Calculated properties

Crystal	Symmetry	System	Method	Remark	Result	measured
trigonal Pt7Ni2	No. 162	P = 5 GPa	LDA	-	DOS near EF (about ±0.2 eV) 1.681 states/eV per atom; largest atomic spin magnetic moment 0.810 μ_B	-
monoclinic ScAlO3	No. 11	(100) in-plane biaxial strain of +3%, no out-of-plane cell relaxation	HSE	-	calculated VBM–CBM gap 6.3 eV	-
BaSr2CaSe4	P2/m	-3% uniaxial strain along [100], other dimensions held	GGA-PBEsol	-	uniaxial tensile stress (negative in compression) -2.595 GPa	-
trigonal RuSeF	No. 156	-	PBEsol+DMFT	-	calculated VBM–CBM gap 0.0 eV	-
rhombohedral HgSiF6	No. 148	-	RPA@r²SCAN	doubtful: it includes the strain energy of another functional's geometry	formation energy per atom -2.7 eV per atom	-
orthorhombic Ca2CdO3	No. 71	-	HSE	-	calculated VBM–CBM gap 2.1 eV	-
orthorhombic Sr2GeO4	No. 70	-	RS-DDH	-	calculated VBM–CBM gap 6.6 eV	-
tetragonal Fe4Ga3	No. 139	-	GGA-PBEsol	-	bulk modulus K 153 GPa	-
hexagonal MoAu3	No. 194	with the lattice vectors of MoIr3	PBEsol+SOC	-	DOS near EF (about ±0.2 eV) 0.992 states/eV per atom	-
hexagonal Cs2AgAuTe2	No. 187	under uniaxial strain of +1% in the [0001] direction, other dimensions fixed	GGA-PBEsol	-	lowest Γ-point phonon frequency excluding acoustic modes (imaginary reported as negative) 30.04 cm⁻¹	-
alpha-AgAlO2	-	+4.5% shear deformation between [0001] and [11-20]	r²SCAN	without LO-TO splitting	highest Γ-point phonon frequency 711 cm⁻¹	unstrained AgAlO2 (3-layer polytype, R-3m): highest zone-centre phonon 711 cm⁻¹ (powder, Raman)
IrPt4	I4/m	-	HSE	-	calculated VBM–CBM gap 0.0 eV	-
tetragonal ScZr4Cu	No. 123	-	vdW-DF2	-	DOS near EF (about ±0.2 eV) 1.256 states/eV per atom	-
tetragonal Ti2ZnSn	No. 139	-	rev-vdW-DF2	-	formation energy per atom -0.3 eV per atom	-
cubic Zn4SSe3	No. 215	-	Stillinger-Weber (force field)	-	mean atomic volume 22 A^3/atom	-
Si3C2	Cm	-0.8% biaxial strain in the (001) plane	MEAM (force field)	doubtful: it relaxed to a cell whose proportions differ from the given one's by over 8%	lowest Γ-point phonon frequency excluding acoustic modes (imaginary reported as negative) -115.0 cm⁻¹	-